Calculated properties

[r²SCAN-L] barium iron lead sulfide (Ba3Fe2PbS9) (space group P-3m1, no. 164) (remark: doubtful: it includes the strain energy of another functional's geometry): ΔEf = -1.03 eV atom⁻¹
[DFT (PBEsol)] V6RhSi (space group Pm-3): bulk elastic modulus = 222 GPa
[PET-OMAD-S (machine-learned potential)] GaAl5Sb3As3 (space group P3m1, no. 156): bulk elastic modulus = 56 GPa
[GFN1-xTB (tight binding)] 27R-SiC, under uniaxial strain of +2% in the [0001] direction, other dimensions fixed: elastic strain energy = 6.189 meV per atom, uniaxial normal stress (compression negative) = 8.640 GPa
[rev-vdW-DF2] zirconium sulfide (ZrS2) (space group R-3m, no. 166), P = 1 GPa (remark: without LO-TO splitting): top zone-centre optical mode = 320 cm⁻¹; vs experiment: ZrS2 (P-3m1) at ambient pressure: highest zone-centre phonon = 335 cm⁻¹ (Raman at room temperature)
[hybrid DFT (HSE06)] Mg-Ag-Al compound MgAg6Al (space group P-6m2, no. 187): DOS near EF (about ±0.2 eV) = 0.280 states/eV per atom
[mBEEF] Zr-Ti-Mn-Al compound Zr2TiMnAl3 (space group P6mm, no. 183) (remark: doubtful): DOS near EF (about ±0.4 eV) = 0.540 states/eV per atom, degree of spin polarisation around EF = 17.07 %, largest atomic spin magnetic moment = 3.493 Bohr magnetons
[DFT (PBEsol)] Ta5Ru (space group C2/m), +1.5% uniaxial strain along [010] (remark: without LO-TO splitting): top zone-centre optical mode = 205 cm⁻¹
[DFT (PBEsol)] manganese hafnium hydride (MnHfH6) (space group R-3m, no. 166): bulk elastic modulus = 128 GPa
[DFT (r2SCAN)] lanthanum aluminum carbide (La3AlC) (space group Pm-3m, no. 221): cell volume per atom = 28.4 Å3/atom
[DFT (r2SCAN)] Mn-Fe-Ga compound MnFe2Ga3 (space group Cmmm, no. 65): ΔEf = -0.10 eV atom⁻¹
[DFT (PBEsol)] SnZn4Se2Te3 (space group R3m, no. 160): cell volume per atom = 25.1 Å3/atom
[hybrid DFT (HSE06)] YNiZnSi2 (space group I-4m2): lowest optical-branch frequency at the BZ center (negative for an imaginary mode) = 122.0 cm⁻¹
[AM05] Hg4SSeTe2 (space group R3m, no. 160), same cell size and shape as Cd4SSeTe2: DOS near EF (about ±0.2 eV) = 0.060 states/eV per atom
[DFT (r2SCAN)] CdGa2Se4 (space group P-42m), on the lattice of CdGa2S4: average distance from each atom to its closest neighbor = 2.397 angstrom, average distance from the Se site to its 3 nearest neighbors = 2.428 angstrom
[PET-OMAD-S (machine-learned potential)] magnesium cadmium zinc selenide (Mg2CdZnSe4) (space group I-42m, no. 121): cell volume per atom = 25.6 Å3/atom